RhNb$_2$O$_7$ in Pnna, orthorhombic was studied in r2SCAN+rVV10, where its calculated band gap E$_g$ equals 0.00 eV.
Eu$_3$Hf$_3$Sb$_4$ in Pmma, orthorhombic was studied in r2SCAN meta-GGA, where its calculated band gap E$_g$ equals 0.00 eV.
Within r2SCAN meta-GGA, Ba$_4$MnFeTa$_2$O$_{12}$ in P4$_2$/mmc, tetragonal is found to have a magnetic moment per atom of 0.00 μB per atom.
Within r2SCAN meta-GGA, RuCuZn2 in Fm-3m is found to have a density ρ of 9.53 g/cm3, a cohesive energy of 3.34 eV/atom and a D(E$_F$) of 0.248 per eV per atom.
CuPtO$_2$ in I4$_1$22, tetragonal was studied in r2SCAN+U, where its formation energy equals -0.73 eV/atom.
Within r2SCAN meta-GGA, a MgOs$_2$O$_6$(100) slab in Pnn2, orthorhombic is found to have an ionisation energy of 5.97 eV.
Within r2SCAN meta-GGA, TaZn in P63/mmc is found to have a density ρ of 12.43 g/cm3, an energy above the lowest-energy combination of other phases of 320 meV per atom, a cohesive energy of 4.54 eV/atom and a D(E$_F$) of 0.88 per eV per atom.
InGaS in P21/c was studied in r2SCAN+rVV10, where its density ρ equals 5.12 g/cm3, its energy above the lowest-energy combination of other phases equals 13 meV per atom, its cohesive energy equals 3.42 eV/atom and its D(E$_F$) equals 0.12 per eV per atom.
Within RPBE, rock-salt NbC in Fm-3m, cubic (compare: mixture) is found to have a RPBE equilibrium volume of 11.42 A^3/atom and an energy of formation E$_f$ at the RPBE level of -0.504 eV/atom. Experimentally, it has a volume of 11.16 Å³/atom (diffraction) and a formation enthalpy of -138.2 kJ/mol (NaCl type).
BiSnCl$_5$ in P2$_1$/c, monoclinic was studied in r2SCAN+rVV10, where its density ρ equals 4.16 g/cm3, its energy above the lowest-energy combination of other phases equals 16 meV per atom and its cohesive energy equals 3.01 eV/atom.
Fe$_8$Rh$_7$Ag in Pm-3m, cubic was studied in r2SCAN meta-GGA, where its bulk modulus K equals 199 GPa.
Within r2SCAN+rVV10, the (10-10) surface of RbBC8 in P-62m is found to have a specific surface energy of 2.71 J m⁻².